When potassium metaniobate (KNbO3) in Amm2, #38 is calculated with r²SCAN (remark: has imaginary modes; without LO-TO splitting), the highest Γ-point phonon frequency is 603 cm⁻¹. Measurements on KNbO3 (Amm2) find a highest zone-centre phonon of 602 cm⁻¹ (orthorhombic perovskite, ceramic, 300 K, Raman scattering).
When Na2Mn(SO4)2·4H2O in P21/c, #14 is calculated with r2SCAN+U, the Na RMS displacement per axis at 0 K is 0.070 angstrom, the Mn RMS displacement per axis at 0 K is 0.049 angstrom, the H RMS displacement per axis at 0 K is 0.138 angstrom, the S RMS displacement per axis at 0 K is 0.047 angstrom and the O RMS displacement per axis at 0 K is 0.069 angstrom.
We ran r²SCAN on Pr2Tl in Pmmn, #59 and found that its rate of change of the top mode's frequency with pressure is 4.5 cm-1/GPa, its −d ln ω_max/d ln V is 1.70, its minimum mode Grüneisen parameter γ_min (ω ≥ 50 cm-1) is 0.2 and its K is 47 GPa.
When holes in wurtzite-stannite Ag2HgSnS4 is calculated with r2SCAN with spin–orbit coupling (remark: The undoped crystal's own electrons and holes change the coefficient by 10 μV/K or more up to 10¹⁹ per cm³ at 600 K and up to 10¹⁹ at 900 K, and the second set's often at heavier doping and lower temperature too. Those values, of which some even have their sign reversed, hang on the gap, and on giving electrons and holes the same relaxation time. r2SCAN usually makes a gap too narrow. HSE06 gives these bands a gap of 1.04 eV), the peak τ-scaled power factor σS²/τ at 300 K is 7.8 ×10¹⁰ W/(m K² s), the peak τ-scaled power factor σS²/τ at 600 K is 25 ×10¹⁰ W/(m K² s) and the peak τ-scaled power factor σS²/τ at 900 K is 40 ×10¹⁰ W/(m K² s).
When electrons in VN in I41md is calculated with HSE06 with spin–orbit coupling, the maximum power factor per unit relaxation time (PF/τ) for Seebeck magnitudes ≥ 100 μV/K at 300 K is 20 ×10¹⁰ W/(m K² s).
We ran r²SCAN on SrLaCuS3 in Pnma, #62 and found that its average phonon frequency of the Sr atoms is 113 cm⁻¹, its average phonon frequency of the La atoms is 109 cm⁻¹, its average phonon frequency of the Cu atoms is 117 cm⁻¹ and its average phonon frequency of the S atoms is 225 cm⁻¹.
When conduction electrons in Ga2Se2S in Cc, #9 is calculated with HSE06 with spin–orbit coupling, the thermopower at 600 K for a doping level of 1e+18 cm⁻³ is -393 μV K⁻¹, the thermopower at 600 K for a doping level of 1e+19 cm⁻³ is -204 μV K⁻¹ and the thermopower at 600 K for a doping level of 1e+20 cm⁻³ is -71 μV K⁻¹.
We ran r2SCAN+U on MnTi(BO3)2 in R-3, #148 and found that its energy above the convex hull is 4 meV atom⁻¹ and its density is 3.82 g cm⁻³.
When Ca3VN3 in Cmcm is calculated with r²SCAN, the wavenumber of the most intense Raman band is 776 cm⁻¹, the integrated intensity of the strongest Raman line as a percentage of the total is 42, the Raman scattering efficiency S of the strongest mode is 1500 ×10⁻⁹ per cm per sr, the summed Raman efficiency ΣS_i (all peaks) is 3700 ×10⁻⁹ per cm per sr and the Tr(ε_∞)/3 is 7.39.
When holes in HgCdS2 in R3m, #160 is calculated with r2SCAN with spin–orbit coupling (remark: The undoped crystal's own electrons and holes change the coefficient by 10 μV/K or more up to 10¹⁸ per cm³ at 600 K and up to 10¹⁹ at 900 K, and the second set's often at heavier doping and lower temperature too. Those values, of which some even have their sign reversed, hang on the gap, and on giving electrons and holes the same relaxation time. r2SCAN usually makes a gap too narrow. HSE06 gives these bands a gap of 1.11 eV), the thermopower at 900 K for a doping level of 1e+18 cm⁻³ is -119 μV K⁻¹, the thermopower at 900 K for a doping level of 1e+19 cm⁻³ is 419 μV K⁻¹, the thermopower at 900 K for a doping level of 1e+20 cm⁻³ is 328 μV K⁻¹ and the thermopower at 900 K for a doping level of 1e+21 cm⁻³ is 149 μV K⁻¹.
When conduction electrons in AgTaS3 in Cmcm, #63 is calculated with HSE06 with spin–orbit coupling, the thermopower at 600 K for a doping level of 1e+18 cm⁻³ is -273 μV K⁻¹, the thermopower at 600 K for a doping level of 1e+19 cm⁻³ is -294 μV K⁻¹, the thermopower at 600 K for a doping level of 1e+20 cm⁻³ is -130 μV K⁻¹ and the thermopower at 600 K for a doping level of 1e+21 cm⁻³ is -53 μV K⁻¹.
We ran r2SCAN+U on Al4VO7 in Cmcm (at 300 K) and found that its frequency at which the normalised accumulated lattice thermal conductivity for 100 nm crystallites reaches 50% is 130 cm⁻¹ and its frequency at which the normalised accumulated lattice thermal conductivity for 100 nm crystallites reaches 90% is 370 cm⁻¹.
When holes in PZT 80/20 (Pb5Zr4TiO15) in Cm, #8 is calculated with r2SCAN with spin–orbit coupling, the thermopower at 300 K for a doping level of 1e+18 cm⁻³ is 536 μV K⁻¹, the thermopower at 300 K for a doping level of 1e+19 cm⁻³ is 340 μV K⁻¹, the thermopower at 300 K for a doping level of 1e+20 cm⁻³ is 169 μV K⁻¹ and the thermopower at 300 K for a doping level of 1e+21 cm⁻³ is 58 μV K⁻¹.
We ran HSE06 with spin–orbit coupling on holes in scandium sesquiselenide (Sc2Se3) in Fddd, #70 and found that its peak τ-scaled power factor σS²/τ at 300 K is 4.9 ×10¹⁰ W/(m K² s), its peak τ-scaled power factor σS²/τ at 600 K is 13 ×10¹⁰ W/(m K² s) and its peak τ-scaled power factor σS²/τ at 900 K is 22 ×10¹⁰ W/(m K² s).
We ran r²SCAN on Zr3Cu4Ge2 in P-62m, #189 and found that its critical temperature for superconductivity with Coulomb parameter μ* = 0.10 is 0.00 K and its critical temperature for superconductivity with Coulomb parameter μ* = 0.16 is 0.00 K.
When BaCaZnBi2 in Cmc21, #36 is calculated with r2SCAN+rVV10, the root-mean-square displacement of zinc atoms along a at 298 K is 0.115 angstrom, the b-axis RMS displacement of Zn at 298 K is 0.126 angstrom, the 298 K rms displacement ⟨u_c²⟩^(1/2) of zinc atoms is 0.141 angstrom, the root-mean-square displacement of bismuth atoms along a at 298 K is 0.096 angstrom, the b-axis RMS displacement of Bi at 298 K is 0.104 angstrom and the 298 K rms displacement ⟨u_c²⟩^(1/2) of bismuth atoms is 0.117 angstrom.